Task: estimate the PBEsol result for Cu2Sb-type MnAlGe in P4/nmm (+0.5% uniaxial strain along [100]).
Answer: density of electronic states g(E) within roughly 0.2 eV on either side of the Fermi level 0.570 states/eV per atom, DOS spin polarization near EF -46.49 %, maximum site-projected spin moment 1.799 Bohr magnetons, strain energy 0.115 meV/atom and uniaxial stress (tension positive) 0.543 GPa
In experiments on unstrained MnAlGe (P4/nmm), the ordered moment is 1.4 μB (powder, for Mn, neutron diffraction).

Q: What does LAK give for Pd2Pt2Co in I4/mmm (at 15 gigapascals)?
A: The density of electronic states g(E) within roughly 0.2 eV on either side of the Fermi level is 0.909 states/eV per atom, the DOS spin polarization near EF is -50.70 % and the maximum site-projected spin moment is 2.306 Bohr magnetons.

Q: What does revTPSS give for Heusler FeCo2Ge?
A: The density of electronic states g(E) within roughly 0.2 eV on either side of the Fermi level is 0.743 states/eV per atom, the average band velocity magnitude at EF is 2.878 10⁵ m/s, the DOS spin polarization near EF is -53.88 % and the maximum site-projected spin moment is 2.886 Bohr magnetons.

Q: What does PBEsol give for In2Mg3Si3 in Immm?
A: The density of electronic states g(E) within roughly 0.2 eV on either side of the Fermi level is 0.336 states/eV per atom.

Task: estimate the LDA result for Cu2Pd4YSi in R-3m.
Answer: density of electronic states g(E) within roughly 0.2 eV on either side of the Fermi level 0.470 states/eV per atom

Task: estimate the WC result for InFeMnV in F-43m (using the VMnFeAl cell parameters).
Answer: density of electronic states g(E) within roughly 0.2 eV on either side of the Fermi level 0.683 states/eV per atom, average band velocity magnitude at EF 1.989 10⁵ m/s, DOS spin polarization near EF -73.13 % and maximum site-projected spin moment 0.729 Bohr magnetons

Task: estimate the r²SCAN result for Ga2Cu3Ni3 in Pmmm (biaxially strained by +1.5% in the (010) plane).
Answer: density of electronic states g(E) within roughly 0.2 eV on either side of the Fermi level 0.311 states/eV per atom, strain energy 3.059 meV/atom and average in-plane normal stress (+ tensile, − compressive) 2.903 GPa

Task: estimate the BEEF-vdW result for Co3NiGe4 in Pm (on the lattice of Ir3NiGe4).
Answer: density of electronic states g(E) within roughly 0.2 eV on either side of the Fermi level 0.620 states/eV per atom

Task: estimate the BLYP result for In4Pt3Pd in Im-3m (under uniaxial strain of -0.75% in the [110] direction).
Answer: density of electronic states g(E) within roughly 0.2 eV on either side of the Fermi level 0.368 states/eV per atom

Q: What does r²SCAN give for NiCo2W in P4/mmm (remark: doubtful: the average over energy may be far from the value at the Fermi level itself, and can even change the other way)?
A: The density of electronic states g(E) within roughly 0.2 eV on either side of the Fermi level is 0.491 states/eV per atom.

Q: What does AM05 give for Ni3Co4Ag in P3m1?
A: The density of electronic states g(E) within roughly 0.2 eV on either side of the Fermi level is 1.071 states/eV per atom, the DOS spin polarization near EF is -67.39 % and the maximum site-projected spin moment is 1.646 Bohr magnetons.

Task: estimate the r²SCAN result for InAuSSe in P4mm.
Answer: density of electronic states g(E) within roughly 0.2 eV on either side of the Fermi level 0.211 states/eV per atom

Q: What does rSCAN give for Ga2GeN in P63/mmc (at 12 GPa)?
A: The density of electronic states g(E) within roughly 0.2 eV on either side of the Fermi level is 0.276 states/eV per atom.

Task: estimate the rSCAN result for CuTi3 in Pm-3m (biaxially strained by -1% in the (110) plane).
Answer: density of electronic states g(E) within roughly 0.2 eV on either side of the Fermi level 1.518 states/eV per atom and average band velocity magnitude at EF 1.681 10⁵ m/s

Task: estimate the PBEsol result for CrVW3N5 in R3m (at 1.5 gigapascals) (remark: not the ground state).
Answer: density of electronic states g(E) within roughly 0.2 eV on either side of the Fermi level 0.616 states/eV per atom, DOS spin polarization near EF 13.60 % and maximum site-projected spin moment 2.362 Bohr magnetons

Q: What does r²SCAN give for NiCo2RuGe2 in P3m1?
A: The density of electronic states g(E) within roughly 0.2 eV on either side of the Fermi level is 0.752 states/eV per atom, the DOS spin polarization near EF is -21.72 % and the maximum site-projected spin moment is 1.251 Bohr magnetons.

Task: estimate the BEEF-vdW result for AgNiRu2Co2 in Amm2.
Answer: density of electronic states g(E) within roughly 0.2 eV on either side of the Fermi level 1.321 states/eV per atom, DOS spin polarization near EF -19.81 % and maximum site-projected spin moment 1.455 Bohr magnetons

Q: What does r²SCAN-L give for AgZrLaN in Cmcm (biaxially strained by -1% in the (100) plane)?
A: The density of electronic states g(E) within roughly 0.2 eV on either side of the Fermi level is 0.606 states/eV per atom.

Task: estimate the HSE06 result for InLaCd2Si in I4mm.
Answer: density of electronic states g(E) within roughly 0.2 eV on either side of the Fermi level 0.421 states/eV per atom

Task: estimate the HSE06 result for IrCo2AgAl4 in R-3m (on the lattice of IrCo2NiAl4).
Answer: density of electronic states g(E) within roughly 0.2 eV on either side of the Fermi level 0.482 states/eV per atom

Task: estimate the r²SCAN result for LaMnTiGe2 in I-4m2 (remark: doubtful).
Answer: density of electronic states g(E) within roughly 0.2 eV on either side of the Fermi level 0.700 states/eV per atom, DOS spin polarization near EF -33.31 %, Hill shear modulus 50.72 GPa, E_Hill 127.0 GPa, elastic stiffness coefficient c11 142.9 GPa and elastic stiffness coefficient c12 56.44 GPa

Q: What does N12 give for NbHf2SiC4 in P3m1?
A: The density of electronic states g(E) within roughly 0.2 eV on either side of the Fermi level is 0.397 states/eV per atom.

Q: What does WC give for CdAg in Pm-3m (biaxially strained by +0.75% in the (001) plane)?
A: The density of electronic states g(E) within roughly 0.2 eV on either side of the Fermi level is 0.254 states/eV per atom, the average band velocity magnitude at EF is 15.13 10⁵ m/s, the strain energy is 0.463 meV/atom and the average in-plane normal stress (+ tensile, − compressive) is 0.231 GPa.

Q: What does PBEsol give for AgFe8 in I4/mmm?
A: The density of electronic states g(E) within roughly 0.2 eV on either side of the Fermi level is 1.024 states/eV per atom, the DOS spin polarization near EF is -18.80 % and the maximum site-projected spin moment is 2.476 Bohr magnetons.

Q: What does rVV10 give for Nb2Se in P4/nmm (biaxially strained by -1% in the (001) plane)?
A: The density of electronic states g(E) within roughly 0.2 eV on either side of the Fermi level is 0.742 states/eV per atom, the strain energy is 3.931 meV/atom and the average in-plane normal stress (+ tensile, − compressive) is -2.993 GPa.

Task: estimate the MS0 result for Sn2PSe2 in R-3m (under uniaxial strain of -0.8% in the [11-20] direction).
Answer: density of electronic states g(E) within roughly 0.2 eV on either side of the Fermi level 0.222 states/eV per atom

Task: estimate the LDA result for Al3FeSc4 in P4/mmm (biaxially strained by +1.6% in the (001) plane).
Answer: density of electronic states g(E) within roughly 0.2 eV on either side of the Fermi level 0.434 states/eV per atom

Task: estimate the r²SCAN result for fcc Fe in Fm-3m (under uniaxial strain of -0.5% in the [110] direction).
Answer: density of electronic states g(E) within roughly 0.2 eV on either side of the Fermi level 0.805 states/eV per atom, average band velocity magnitude at EF 4.544 10⁵ m/s, DOS spin polarization near EF -67.07 %, maximum site-projected spin moment 2.845 Bohr magnetons, strain energy -12.72 meV/atom and uniaxial stress (tension positive) 8.175 GPa
As measured, unstrained Fe (fcc, Fm-3m) has an ordered moment of 0.7 μB (for Fe, metastable fcc phase).

Q: What does r²SCAN give for SnCuSb2 in I-42d (at 3 gigapascals)?
A: The density of electronic states g(E) within roughly 0.2 eV on either side of the Fermi level is 0.480 states/eV per atom.

Task: estimate the vdW-DF3-opt1 result for Al4Ga3NiCa2 in P-4m2.
Answer: density of electronic states g(E) within roughly 0.2 eV on either side of the Fermi level 0.359 states/eV per atom

Task: estimate the PBEsol+D3(BJ) result for InRh2Pu2 in P4/mbm (strained +1.5% in shear between [110] and [001]).
Answer: density of electronic states g(E) within roughly 0.2 eV on either side of the Fermi level 2.711 states/eV per atom, DOS spin polarization near EF 82.64 % and maximum site-projected spin moment 4.570 Bohr magnetons

Task: estimate the v2-sregTM result for rock-salt CdO (biaxially strained by +2% in the (001) plane).
Answer: density of electronic states g(E) within roughly 0.2 eV on either side of the Fermi level 0.165 states/eV per atom and average band velocity magnitude at EF 2.145 10⁵ m/s